Calculated properties

Within DFT-r2SCAN, Li2CaGeSe4 (space group I-42m) is found to have a compression modulus of 38 GPa.
Within PET-MAD-S 1.6 (machine-learned potential), Zn3Mg3Se5Te (space group C2/m) is found to have a compression modulus of 41 GPa.
Ta2TiGe3C6 (space group P3m1) was studied in DFT-PBEsol, where its compression modulus equals 184 GPa.
Within vdW-DF2, cubic perovskite BaSnO3 (external pressure of 2 GPa) is found to have a compression modulus of 128 GPa. Experimentally, BaSnO3 (cubic perovskite, Pm-3m) has a bulk modulus of 176 GPa (powder, 300 K, high-pressure synchrotron x-ray diffraction).
Within DFT-r2SCAN, Mg3S2Se (space group R3m) is found to have a compression modulus of 56 GPa.
Within DFT-PBEsol, Pt5S (space group C2/m) is found to have a compression modulus of 233 GPa.
Pb2HgSSe2 (space group Cmc21) was studied in DFT-r2SCAN, where its compression modulus equals 24 GPa.
Cd3Zn3S2Se4 (space group P3m1) was studied in PET-MAD-S 1.6 (machine-learned potential), where its compression modulus equals 58 GPa.
CsLi2Cl3 (space group P-4m2) (using the CsLi2Br3 cell parameters) was studied in DFT-PBEsol, where its compression modulus equals 10 GPa.
Within PET-OMAD-S (machine-learned potential), Ti5Ga3 (space group Cmmm) is found to have a compression modulus of 117 GPa.
Within vdW-DF2, La3CuN3 (space group P4/mmm) is found to have a compression modulus of 101 GPa.
Within MACE-MPA-0 (machine-learned potential), ScZrSnN (space group P-6m2) is found to have a compression modulus of 132 GPa.
InGa2AuP4 (space group P-42m) was studied in PET-OMat-S (machine-learned potential), where its compression modulus equals 71 GPa.
WMo2S5Te (space group P3m1) was studied in r2SCAN+D3(BJ), where its compression modulus equals 58 GPa.
Within DFT-HSE06, La4SnSbTe2 (space group P2/m) is found to have a compression modulus of 54 GPa.
Within SevenNet-l3i5 (machine-learned potential), BiInF6 (space group P3) (remark: doubtful: it relaxed to a cell whose proportions differ from the given one's by over 8%) is found to have a compression modulus of 12 GPa.
Within DFT-PBEsol, Ga4SbSe3 (space group I4/mmm) is found to have a compression modulus of 69 GPa.
Within DFT-PBEsol, In3Ga3Sb2As4 (space group P3m1) is found to have a compression modulus of 53 GPa.
Within DFT-PBEsol, FeMn2Si2 (space group Immm) is found to have a compression modulus of 168 GPa.
Within DFT-PBEsol, TaNb2VN4 (space group Pmm2) is found to have a compression modulus of 342 GPa.
Within DFT-r2SCAN, InGaB2N4 (space group I-42m) is found to have a compression modulus of 243 GPa.
Within DFT-PBEsol, Ta2Co3NiSi4 (space group C222) is found to have a compression modulus of 228 GPa.
BiInO3 (space group Pnma) was studied in SevenNet-l3i5 (machine-learned potential), where its compression modulus equals 129 GPa.
Within DFT-PBEsol, WNi2Ga (space group P4/mmm) is found to have a compression modulus of 224 GPa.
HfZr2Ni4Ge4 (space group Immm) was studied in PET-OMat-S (machine-learned potential), where its compression modulus equals 150 GPa.
Within EAM (force field), MoAu7 (space group P-6m2) is found to have a compression modulus of 160 GPa.
HfScAl (space group P63/mmc) was studied in DFT-PBEsol, where its compression modulus equals 93 GPa.
La2PtNi3 (space group R-3m) was studied in DFT-PBEsol, where its compression modulus equals 129 GPa.
RuNiPt5Al (space group Pmm2) was studied in SevenNet-l3i5 (machine-learned potential), where its compression modulus equals 255 GPa.
Within LDA+SOC, KLaI4 (space group P4/mmm) is found to have a compression modulus of 24 GPa.
Within PET-MAD-S 1.6 (machine-learned potential), Mg2ZnSb2 (space group P3m1) is found to have a compression modulus of 47 GPa.
Within PET-MAD-S 1.6 (machine-learned potential), IrCuHgGa (space group I-4m2) (remark: doubtful: it relaxed to a cell whose proportions differ from the given one's by over 8%) is found to have a compression modulus of 157 GPa.